Computed values

According to DFT (PBE), Ga2InScO6 (R3) ((0001) in-plane biaxial strain of +1.6%) has a cell volume per atom of 11.6 A^3/atom. At the DFT (PBE) level, NbTaN2 (P-6m2) shows a cell volume per atom of 10.9 A^3/atom. According to rev-vdW-DF2, cubic double perovskite OsCaBa2O6 has a cell volume per atom of 14.7 A^3/atom. Experimentally, it has a volume of 14.60 Å³/atom (diffraction). At the DFT (PBE) level, PbSrGeO4 (P212121) ((010) in-plane biaxial strain of +1.5%) shows a cell volume per atom of 16.6 A^3/atom. At the GFN1-xTB (tight binding) level, anatase TiO2 (I41/amd) (at 6 gigapascals) shows a cell volume per atom of 9.7 A^3/atom. Experimentally, TiO2 (I41/amd) at ambient pressure has a volume of 12.01 Å³/atom (diffraction). At the MACE-MPA-0 (machine-learned potential) level, NiFe2 (P-3m1) shows a cell volume per atom of 11.7 A^3/atom. According to DFT-LDA, LaOBiTe2 (P4/nmm) has a cell volume per atom of 27.7 A^3/atom. According to Stillinger-Weber (force field), Zn2STe (P3m1) has a cell volume per atom of 24.3 A^3/atom. At the SevenNet-l3i5 (machine-learned potential) level, Ni2Pd (P-3m1) shows a cell volume per atom of 12.7 A^3/atom. At the Stillinger-Weber (force field) level, CdHgSTe (R3m) ((10-10) in-plane biaxial strain of +0.75%) shows a cell volume per atom of 29.2 A^3/atom. At the r2SCAN meta-GGA level, CdMg3O4 (Pm-3m) ((111) in-plane biaxial strain of -1.5%) shows a cell volume per atom of 10.4 A^3/atom. At the TPSS level, C15 V2Zr (Fd-3m) shows a cell volume per atom of 16.1 A^3/atom. When it is measured, the volume is 17.01 Å³/atom (diffraction). At the PET-MAD-S 1.6 (machine-learned potential) level, Ir3Ge7 (Im-3m) shows a cell volume per atom of 16.6 A^3/atom. At the DFT (PBEsol) level, SnRu2SeS2 (Pc) (+3% uniaxial strain parallel to [010]) shows a cell volume per atom of 17.7 A^3/atom. According to DFT (PBE), Nb4AsP3 (C2) (-1.2% uniaxial strain parallel to [010]) has a cell volume per atom of 16.3 A^3/atom. According to PET-OMat-S (machine-learned potential), Mo5Ge3 (I4/mcm) has a cell volume per atom of 15.3 A^3/atom.